B1 ZrN by PBEsol -> orientation-averaged shear modulus G 159 GPa, tensile modulus (isotropic) 400 GPa, orientation-averaged Poisson's ratio 0.254, C$_{11}$ 586 GPa, C$_{12}$ 113 GPa, C$_{13}$ 113 GPa [measured: shear modulus = 157 GPa (cubic rocksalt), Young's modulus = 510 GPa (fcc), Poisson's ratio = 0.25, C11 = 471 GPa (rock salt), C12 = 88 GPa (295 K, neutron scattering)]
rock-salt YbSe (space group Fm-3m) by r2SCANh -> orientation-averaged shear modulus G 41.1 GPa, tensile modulus (isotropic) 97.5 GPa, orientation-averaged Poisson's ratio 0.187, C$_{11}$ 133 GPa, C$_{12}$ 11.6 GPa, C$_{13}$ 11.6 GPa
CaGeO$_3$ perovskite (space group Pnma) by rVV10 -> orientation-averaged shear modulus G 95.7 GPa, tensile modulus (isotropic) 240 GPa, orientation-averaged Poisson's ratio 0.252, C$_{11}$ 275 GPa, C$_{12}$ 102 GPa, C$_{13}$ 96.8 GPa [measured: shear modulus = 109 GPa (perovskite, isotropic aggregate)]
wurtzite ZnS by PBEsol -> orientation-averaged shear modulus G 34.1 GPa, tensile modulus (isotropic) 89.4 GPa, orientation-averaged Poisson's ratio 0.310, C$_{11}$ 126 GPa, C$_{12}$ 59.6 GPa, C$_{13}$ 46.3 GPa [measured: shear modulus = 33.3 GPa (single crystal), Young's modulus = 87.3 GPa (single crystal), Poisson's ratio = 0.31 (single crystal), C11 = 122 GPa (single crystal, ultrasonic), C12 = 66.3 GPa, C13 = 50.9 GPa]
Mn2Al3Si3O11(OH)3 (space group P21/m) by BEEF-vdW -> orientation-averaged shear modulus G 72.8 GPa, tensile modulus (isotropic) 183 GPa, orientation-averaged Poisson's ratio 0.255, C$_{11}$ 201 GPa, C$_{12}$ 79.9 GPa, C$_{13}$ 75.8 GPa
YbAs (space group Fm-3m) by revTPSS -> orientation-averaged shear modulus G 34.1 GPa, tensile modulus (isotropic) 86.6 GPa, orientation-averaged Poisson's ratio 0.271, C$_{11}$ 166 GPa, C$_{12}$ 11.5 GPa, C$_{13}$ 11.5 GPa [measured: C11 = 250.5 GPa (NaCl structure, single crystal, Brillouin scattering), C12 = 147.8 GPa (NaCl structure, single crystal, Brillouin scattering)]
langbeinite Tl$_2$Cd$_2$(SO$_4$)$_3$ by SCAN -> orientation-averaged shear modulus G 20.4 GPa, tensile modulus (isotropic) 52.5 GPa, orientation-averaged Poisson's ratio 0.289, C$_{11}$ 76.4 GPa, C$_{12}$ 24.0 GPa, C$_{13}$ 24.0 GPa [measured: C11 = 78 GPa (I (cubic), single crystal, Brillouin scattering), C12 = 30.6 GPa (I (cubic), single crystal, Brillouin scattering)]
layered LiCoO2 (space group R-3m) by r2SCAN0 -> orientation-averaged shear modulus G 116 GPa, tensile modulus (isotropic) 285 GPa, orientation-averaged Poisson's ratio 0.233, C$_{11}$ 453 GPa, C$_{12}$ 114 GPa, C$_{13}$ 66.1 GPa [measured: shear modulus = 80 GPa (pulse-echo ultrasound), Young's modulus = 198 GPa (pulse-echo ultrasound), Poisson's ratio = 0.24 (pulse-echo ultrasound)]
cubic BaTiO$_3$ (space group Pm-3m) by revPBE+D3 -> orientation-averaged shear modulus G 112 GPa, tensile modulus (isotropic) 275 GPa, orientation-averaged Poisson's ratio 0.225, C$_{11}$ 297 GPa, C$_{12}$ 101 GPa, C$_{13}$ 101 GPa [measured: Young's modulus = 120 GPa (cubic, ceramic, above Tc), C11 = 214 GPa (cubic), C12 = 140 GPa (cubic); BaTiO3 (P4mm): Poisson's ratio = 0.3 (ceramic, approximate value); BaTiO3 (tetragonal, P4mm): shear modulus = 67 GPa (293 K, polycrystal average from single-crystal data)]
CoBr$_2$ (space group P-3m1) by r2SCAN+D4 -> orientation-averaged shear modulus G 12.3 GPa, tensile modulus (isotropic) 31.4 GPa, orientation-averaged Poisson's ratio 0.275, C$_{11}$ 71.2 GPa, C$_{12}$ 26.0 GPa, C$_{13}$ 7.6 GPa
Zr2InC MAX phase (space group P63/mmc) by vdW-DF3-opt2 -> orientation-averaged shear modulus G 85.9 GPa, tensile modulus (isotropic) 210 GPa, orientation-averaged Poisson's ratio 0.220, C$_{11}$ 259 GPa, C$_{12}$ 66.1 GPa, C$_{13}$ 63.2 GPa
rock-salt NaF (space group Fm-3m) by vdW-DF-cx -> orientation-averaged shear modulus G 31.0 GPa, tensile modulus (isotropic) 75.2 GPa, orientation-averaged Poisson's ratio 0.212, C$_{11}$ 95.4 GPa, C$_{12}$ 17.6 GPa, C$_{13}$ 17.6 GPa [measured: shear modulus = 31 GPa (rocksalt), Young's modulus = 76 GPa, Poisson's ratio = 0.24 (single crystal, 300 K, isotropic average of handbook single-crystal elastic constants), C11 = 97 GPa, C12 = 23.8 GPa (NaCl type, single crystal, 300 K)]
cubic Mg$_2$Sn by revPBE -> orientation-averaged shear modulus G 27.4 GPa, tensile modulus (isotropic) 66.5 GPa, orientation-averaged Poisson's ratio 0.214, C$_{11}$ 69.7 GPa, C$_{12}$ 23.3 GPa, C$_{13}$ 23.3 GPa [measured: shear modulus = 34.2 GPa (single crystal, isotropic average of measured single-crystal elastic constants), C11 = 82.4 GPa, C12 = 20.8 GPa]
spessartine (Mn$_3$Al$_2$Si$_3$O$_{12}$) by PBE -> orientation-averaged shear modulus G 79.8 GPa, tensile modulus (isotropic) 205 GPa, orientation-averaged Poisson's ratio 0.283, C$_{11}$ 268 GPa, C$_{12}$ 102 GPa, C$_{13}$ 102 GPa [measured: shear modulus = 96.3 GPa (spessartite, garnet, single crystal, 298 K, 95 mol% spessartite), Poisson's ratio = 0.274 (garnet, 298 K, Hill average from single-crystal constants, resonance), C11 = 310 GPa (295 K, Brillouin scattering), C12 = 113.5 GPa (spessartite, garnet, single crystal, 298 K, 95 mol% spessartite)]
calcite CaCO3 (space group R-3c) by HSE06+D3 -> orientation-averaged shear modulus G 35.0 GPa, tensile modulus (isotropic) 92.3 GPa, orientation-averaged Poisson's ratio 0.318, C$_{11}$ 165 GPa, C$_{12}$ 66.6 GPa, C$_{13}$ 61.4 GPa [measured: shear modulus = 32 GPa (calcite, 298 K, polycrystalline average), Young's modulus = 84.3 GPa (calcite), Poisson's ratio = 0.316 (calcite, 298 K, Hill average from measured single-crystal stiffnesses, ultrasonic pulse), C11 = 144.5 GPa (calcite, single crystal, 298 K), C12 = 53.9 GPa (calcite), C13 = 54.64 GPa (calcite, single crystal, 300 K)]
α-quartz-type GaAsO$_4$ by vdW-DF2 -> orientation-averaged shear modulus G 21.1 GPa, tensile modulus (isotropic) 53.4 GPa, orientation-averaged Poisson's ratio 0.263, C$_{11}$ 55.9 GPa, C$_{12}$ 22.9 GPa, C$_{13}$ 25.2 GPa [measured: C11 = 59.3 GPa (by Brillouin spectroscopy, on a single crystal), C12 = 21.1 GPa (single crystal, Brillouin spectroscopy)]